Simulation summary

compound & space group & method & remark & low-frequency dielectric constant & lab value \\
\hline
h-ScN & P63/mmc & DFT-PBEsol & doubtful & 32 & ScN (Fm-3m): static permittivity = 29.5 (film, spectroscopic ellipsometry) \\